Calculated properties

Task: estimate the PBEsol result for wurtzite ZnO (P63mc) (+1.5% uniaxial strain along [0001]).
Answer: volume 11.9 Å³ per atom
In the lab, unstrained ZnO (P63mc) shows a volume of 11.80 Å³/atom (diffraction).

Task: estimate the PBE result for monoclinic Na2CoSnO4 (C2/m).
Answer: largest spin moment on one atom 2.491 μB

Q: What does GFN1-xTB (tight binding) give for monoclinic GaAl5PAs5 (Cm)?
A: The shear modulus (Hill average) is 29.95 GPa, the Young's modulus (Hill average) is 78.00 GPa, the Poisson's ratio (Hill average) is 0.302, the Vickers hardness (empirical estimate) is 4.523 GPa, the longitudinal speed of sound in a polycrystal is 5.237 km/s and the transverse speed of sound in a polycrystal is 2.789 km/s.

Q: What does PBEsol give for monoclinic KFeSe2 (C2/c) (-1.5% biaxial strain in the (001) plane) (remark: doubtful: the gap is so narrow that the bands may be inverted)?
A: The hole mass (harmonic mean over directions) is 0.932 m_e.

Q: What does PBEsol give for smithsonite (ZnCO3) (R-3c)?
A: The hole mass (harmonic mean over directions) is 1.652 m_e.

Task: estimate the r2SCAN result for triclinic NaLiV4O8 (P-1).
Answer: largest spin moment on one atom 1.750 μB

Q: What does AM05 give for C (Fd-3m)?
A: The volume is 5.6 Å³ per atom.
As measured, it has a volume of 5.67 Å³/atom (diffraction).

Task: estimate the PET-OMAD-S (machine-learned potential) result for trigonal ScInAlN3 (P3m1) (-3% uniaxial strain along [1-100]).
Answer: volume 10.5 Å³ per atom